rVV10 run on Br1 Cl2 I1 (P1̄, No. 2), under 8 GPa pressure finished: cell volume per atom = 24.6 A^3/atom
HSEsol+SOC run on Ir1 Pb1 (Cmcm, No. 63) finished: cell volume per atom = 20.2 A^3/atom; vs experimental value: Ir1 Pb1 (P63/mmc): volume = 19.21 Å³/atom (diffraction)
r2SCAN+rVV10 run on F4 H1 Li5 (R3̄m, No. 166) finished: cell volume per atom = 7.9 A^3/atom
PBEsol+D3 run on Li5 P1 S1 (P4/mmm, No. 123) finished: cell volume per atom = 13.5 A^3/atom
hybrid DFT (HSE06) run on Rh1 V1 (Cmcm, No. 63) finished: cell volume per atom = 13.2 A^3/atom; vs experimental value: Rh1 V1 (P4/mmm): volume = 13.58 Å³/atom (diffraction)
DFT (r2SCAN) run on MgCu5 (P6/mmm) finished: cell volume per atom = 13.6 A^3/atom
MACE-MPA-0 (machine-learned potential) run on Mg3 S5 Sn3 Te1 (P3m1, No. 156) finished: cell volume per atom = 30.0 A^3/atom
HISS run on Au2CdSnS3Se (Cm) finished: cell volume per atom = 25.2 A^3/atom
PET-OMat-S (machine-learned potential) run on Cu1 Hf4 N2 S1 (P6̄m2, No. 187) finished: cell volume per atom = 14.7 A^3/atom
vdW-DF-C09 run on 8H-ZnS (P63mc), -0.8% biaxial strain in the (11-20) plane finished: cell volume per atom = 19.6 A^3/atom; vs experimental value: unstrained ZnS (8-layer polytype, P63mc): volume = 19.71 Å³/atom (diffraction)
hybrid DFT (HSE06) run on As1 Te1 Y1 (P4/nmm, No. 129) finished: cell volume per atom = 24.9 A^3/atom
WC run on BaSrTe2 (P4/mmm) finished: cell volume per atom = 39.3 A^3/atom